Formula & Space group & System & expt. & Functional & Remark & Result \\
\hline
HfZr2N & Cmmm & - & - & SevenNet-l3i5 (machine-learned potential) & - & formation energy -0.8 eV per atom \\
RuPd3 & Pm-3m & - & - & LDA & doubtful & mean Fermi velocity 3.404 10⁵ m/s \\
NbW7 & P4/mmm & +1.2% uniaxial strain along [110] & - & r²SCAN & - & computed band gap 0.0 eV \\
BePbHgSe3 & Cm & - & - & HSE06 & - & formation energy -0.5 eV per atom \\
Ti2TaMoGeSi & Pm & [001]–[010] shear strain: +2.4% & - & vdW-DF-cx & - & density of states within about 0.4 eV of the Fermi level 0.702 states/eV per atom \\
SnCdSSe & P2/m & - & - & mBJ & - & computed band gap 0.5 eV \\
Mg2CdZnS4 & P3m1 & P3m1 order with 40% unlike pairs & - & r2SCANh & doubtful: it includes the strain energy of another functional's geometry & energy relative to the P3m1 order with 20% unlike pairs 0.448 meV/atom \\
Al3As2Sb & Immm & - & - & MACE-MPA-0 (machine-learned potential) & - & volume 20 Å³ per atom \\
NiTiO3 & R32 & -3% (0001) biaxial strain & unstrained NiTiO3 (R-3): ordered moment 2.25 μB (for Ni) & r²SCAN & not the ground state & largest spin moment on one atom 1.612 μB; energy relative to the unstrained cell 20.59 meV/atom; mean in-plane stress, positive in tension -10.88 GPa \\
YLuN2 & P-3m1 & at 16 GPa & - & MACE-MPA-0 (machine-learned potential) & - & volume 13 Å³ per atom \\
CoPtIr2Ge2Si6 & Pm & -1% biaxial strain in the (001) plane & - & HISS+SOC & - & computed band gap 0.0 eV \\
NaAgIn2Se4 & Aem2 & - & - & PBEsol & - & energy relative to the I-4 order 38.72 meV/atom \\
SrLaCu2Ge12 & I4/mmm & +0.5% (100) biaxial strain & - & PBEsol & - & density of states within about 0.4 eV of the Fermi level 0.447 states/eV per atom; energy relative to the unstrained cell -0.271 meV/atom; mean in-plane stress, positive in tension -0.122 GPa \\
Sr2LuFeO6 & Fm-3m & - & - & r²SCAN & - & volume 13 Å³ per atom \\
Sc2NbMo3 & R-3m & - & - & r2SCAN+rVV10 & - & density of states within about 0.2 eV of the Fermi level 1.228 states/eV per atom \\
Pb2Te3 & P1 & - & - & PBEsol & - & computed smallest direct gap 0.608 eV \\